Simulation summary

| Compound | Symmetry | Method | Result | lab value |
|---|---|---|---|---|
| mercuric sulfate | Pmn2_1, no. 31 | HSE06+D3 | calculated band gap 3.33 eV | band gap 4.13 eV (298 K, UV-Vis-NIR transmittance) |
| LaAgSb2 | P4/nmm | vdW-DF3-opt2 | lattice constant a 4.415 Å; lattice constant c 10.756 Å | a = 4.391, c = 10.848 Å (tetragonal ZrCuSi2-type, powder XRD) |
| iridium(III) sulfide | Pbcn, no. 60 | PBE+D3 | volume 15.6 Å³ per atom | - |
| gamma-Ni31Si12 | - | r2SCAN0 | volume 10.6 Å³ per atom | volume 11.01 Å³/atom (diffraction) |